Q: What does r²SCAN give for Cr5NaS8 in Cm?
A: The mean atomic volume is 18.2 Å³ per atom.

Task: estimate the r2SCAN+rVV10 result for Sr3Po2Se in P-3m1.
Answer: mean atomic volume 36.2 Å³ per atom

Task: estimate the r²SCAN result for GaNbPt2 in P63/mmc.
Answer: mean atomic volume 16.4 Å³ per atom

Task: estimate the r2SCAN+rVV10 result for KBaNbSe4 in P21/m.
Answer: mean atomic volume 32.5 Å³ per atom

Task: estimate the r2SCAN+rVV10 result for ordered In1.75Ga0.25Bi in C2/m.
Answer: mean atomic volume 30.0 Å³ per atom

Q: What does r²SCAN give for ordered Ba0.5Sr0.5SeO4 in R-3?
A: The mean atomic volume is 15.8 Å³ per atom.

Task: estimate the r²SCAN result for Cr2Ag3O8 in Cmce.
Answer: mean atomic volume 13.4 Å³ per atom

Task: estimate the r²SCAN result for MgSiB in R3m.
Answer: mean atomic volume 14.0 Å³ per atom

Task: estimate the r²SCAN result for FePdAu in I4mm.
Answer: mean atomic volume 15.0 Å³ per atom

Q: What does r²SCAN give for Rb2HfTeO6 in Fm-3m?
A: The mean atomic volume is 13.3 Å³ per atom.

Task: estimate the r²SCAN result for Ga4IrRh in I41/amd.
Answer: mean atomic volume 16.8 Å³ per atom

Task: estimate the r²SCAN result for ordered Mg1.5Zn3.5Au2 in C2/m.
Answer: mean atomic volume 16.4 Å³ per atom

Task: estimate the r²SCAN result for LaIrGe in P63/mmc.
Answer: mean atomic volume 22.5 Å³ per atom

Task: estimate the r2SCAN+rVV10 result for BeTl2SiTe4 in I-42m.
Answer: mean atomic volume 29.2 Å³ per atom

Q: What does r²SCAN give for SnRh5P in P4/mmm?
A: The mean atomic volume is 14.7 Å³ per atom.

Q: What does r²SCAN give for Cr4AuSe8 in F-43m?
A: The mean atomic volume is 21.8 Å³ per atom.

Task: estimate the r2SCAN+rVV10 result for LiIrCl6 in C2.
Answer: mean atomic volume 22.1 Å³ per atom

Task: estimate the r2SCAN+U result for AlPdNiF6 in C2/c.
Answer: mean atomic volume 12.9 Å³ per atom

Task: estimate the r²SCAN result for In2La6Ge in P-62m.
Answer: mean atomic volume 33.3 Å³ per atom

Q: What does r²SCAN give for PdNiSrSb2 in P4/nmm?
A: The mean atomic volume is 22.2 Å³ per atom.

Task: estimate the r²SCAN result for Sn3Au11Pd10 in P4mm.
Answer: mean atomic volume 16.7 Å³ per atom

Task: estimate the r2SCAN+rVV10 result for Np2UTl3S6 in C2/m.
Answer: mean atomic volume 27.1 Å³ per atom

Q: What does r2SCAN+U give for Ti3O4 in Fmm2?
A: The mean atomic volume is 10.5 Å³ per atom.

Q: What does r²SCAN give for Zr5InBi3 in P63/mcm?
A: The mean atomic volume is 23.1 Å³ per atom.

Q: What does r²SCAN give for Fe4BaNaAs4 in Cmmm?
A: The mean atomic volume is 20.6 Å³ per atom.

Task: estimate the r²SCAN result for Sn3Ga4AgSr2 in P-4m2.
Answer: mean atomic volume 25.0 Å³ per atom

Task: estimate the r2SCAN+rVV10 result for In4HgI2Br2 in C2/m.
Answer: mean atomic volume 33.7 Å³ per atom

Task: estimate the r2SCAN+rVV10 result for HgInSCl in R3m.
Answer: mean atomic volume 27.0 Å³ per atom

Task: estimate the r²SCAN result for MgZr(PO4)2·4H2O in P-1.
Answer: mean atomic volume 9.8 Å³ per atom
In the lab, it shows a volume of 9.85 Å³/atom (diffraction).

Task: estimate the r2SCAN+rVV10 result for Li3Ce3USe8 in R-3m.
Answer: mean atomic volume 26.4 Å³ per atom

Q: What does r²SCAN give for PdCaGe2 in Immm?
A: The mean atomic volume is 19.8 Å³ per atom.

Q: What does r2SCAN+U give for WMnCa2O6 in R3?
A: The mean atomic volume is 12.3 Å³ per atom.